Benchmark for B2 YAu (Pm-3m)

Volume: measured: 22.54 Å³/atom (diffraction) | calculated: AM05 22.05 Å³/atom; revPBE 23.93 Å³/atom; vdW-DF3-opt2 22.77 Å³/atom; HSEsol 22.51 Å³/atom; r2SCANh 23 Å³/atom; MACE-MPA-0 (a learned potential that was trained on PBE), at its own relaxed structure and not DFT's 23.49 Å³/atom; PET-OMat (a learned potential that was trained on PBE), at its own relaxed structure and not DFT's 23.39 Å³/atom; DFT-PBEsol 22.34 Å³/atom; DFT (r2SCAN) 23.04 Å³/atom; DFT (LDA) 21.69 Å³/atom; DFT-PBE 23.4 Å³/atom; hybrid DFT (HSE06) 23.18 Å³/atom; B3LYP 24.05 Å³/atom; PBE+D3 22.54 Å³/atom
Melting point: measured: 1873 K (B2) | calculated: DFT-PBEsol 1812 K
Lattice constant a: measured: 3.559 Å (CsCl type, 298 K) | calculated: hybrid DFT (HSE06) 3.592 Å; r2SCAN0 3.581 Å; B3LYP 3.637 Å; revPBE+D3 3.543 Å; DFT (LDA) 3.515 Å; DFT-PBE 3.604 Å; r2SCANh 3.583 Å; MS2 3.57 Å; SCAN 3.56 Å; PBE0 3.593 Å; r2SCAN+D3 3.565 Å; DFT-PBEsol 3.55 Å; DFT (r2SCAN) 3.585 Å; revPBE 3.631 Å